Calculated properties

| Compound | Symmetry | Case | Theory | Remark | Result | lab value |
|---|---|---|---|---|---|---|
| SrIr2B2 | Fddd, orthorhombic | +1.5% biaxial strain in the (001) plane | DFT (PBEsol) | - | volume 15.3 A^3/atom | unstrained SrIr2B2 (Fddd): volume 15.19 Å³/atom (diffraction) |
| tetra-auricupride (AuCu) | - | -4.5% biaxial strain in the (100) plane | EAM (force field) | - | energy relative to the unstrained structure 45.05 meV per atom; average in-plane stress (tensile positive) -8.906 GPa | - |
| TiTaO4 | P2_12_12, orthorhombic | - | r2SCAN meta-GGA | - | ρ 7.228 g/cm^3; mean distance to the closest neighbouring atom 1.975 Å | - |
| WCu5 | P-62m, hexagonal | - | v2-sregTM | - | average DOS within approximately ±0.2 eV of the Fermi level 0.399 states/eV per atom | - |
| Hf2TiSSe5 | P3m1 | +0.5% biaxial strain in the (0001) plane | HSE06+D3 | - | theoretical smallest direct gap 0.858 eV; energy relative to the unstrained structure 0.584 meV per atom; average in-plane stress (tensile positive) 0.796 GPa | - |
| NaLi2MoO4 | I-42m | - | HSE06 hybrid DFT | - | theoretical VBM–CBM gap 1.99 eV | - |
| CuAgB2Se4 | I-4, tetragonal | +0.5% biaxial strain in the (001) plane | r2SCAN meta-GGA | - | energy relative to the unstrained structure 0.261 meV per atom; average in-plane stress (tensile positive) 0.503 GPa | - |
| ZnHgS2 | P2_1/m, monoclinic | on the lattice of CdHgS2 | r²SCAN+rVV10 | - | harmonic mean of the directional hole effective masses 0.372 m_0 | - |
| Fe3Sn | P6_3/mmc, hexagonal | +0.5% biaxial strain in the (10-10) plane | HSEsol | - | net spin moment 2.13 μB/atom | unstrained Fe3Sn (P63/mmc): saturation moment per atom 1.7 μB (single crystal, 2 K, SQUID magnetometry) |
| HfSi3C4 | Amm2, orthorhombic | Pm order | evGW0@r²SCAN | - | theoretical VBM–CBM gap 1.56 eV | - |
| BaPbAl4S8 | P422, tetragonal | -3% biaxial strain in the (100) plane | MS1 | - | theoretical VBM–CBM gap 3.44 eV | - |
| Ac2OH4 | R-3m, rhombohedral | - | SevenNet-0 (machine-learned potential) | without LO-TO splitting | highest-frequency Γ mode without LO–TO splitting 1253 cm^-1 | - |
| BaMgZn2 | R3m, rhombohedral | - | DFT-LDA | - | volume 25.2 A^3/atom | - |
| Pt3AgCu4 | Pmm2, orthorhombic | -1% uniaxial strain along [010] | r2SCAN meta-GGA | - | volume 13.7 A^3/atom | - |
| Mg6CuGa | Amm2, orthorhombic | +0.75% shear strain between [100] and [010] | r2SCAN meta-GGA | doubtful: the k-mesh, or the interpolation on it, may be too coarse | average DOS within approximately ±0.2 eV of the Fermi level 0.265 states/eV per atom | - |
| VMn2Ge | P4/mmm, tetragonal | +1.2% biaxial strain in the (100) plane | OFR2 | doubtful | net spin moment 0.25 μB/atom | - |